First-principles data

Experiment gives SrHfO3 (Pnma) a band gap of 6.1 eV (film, spectroscopic ellipsometry). At the r2SCAN+D3(BJ)-ATM level, SrHfO3 (space group Cmcm) (on the lattice of SrPtO3) shows a theoretical lowest direct band-gap energy E_dir of 3.722 eV.
At the HSE06 level, tetragonal Zn2Cd2MgSe5 (space group No. 119) shows a theoretical lowest direct band-gap energy E_dir of 2.021 eV.